Computed values

Formula & Symmetry & measured & Theory & Result \\
\hline
Ba2YInSe5 & Cmc21 & band gap 2.31 eV (powder, diffuse reflectance) & B3LYP & computed VBM–CBM gap 2.39 eV \\
Li$_{2}$GeO$_{3}$ & Cmc2$_{1}$ & - & B3LYP & maximum Gamma-point phonon wavenumber with the LO-TO correction 889 1/cm \\
fluorite-type AuIn$_{2}$ & - & - & revPBE & modulus of elasticity in shear (isotropic) 17.2 GPa; Young's modulus (isotropic average) 46.0 GPa; isotropic Poisson's ratio 0.340; elastic constant C$_{11}$ 69.0 GPa; elastic constant C$_{12}$ 37.3 GPa; elastic constant C$_{13}$ 37.3 GPa \\
monoclinic Sm$_{2}$O$_{3}$ & - & formation enthalpy -437.9 kcal/mol (monoclinic, 298 K) & MS2 & formation energy per atom -3.47 eV/atom \\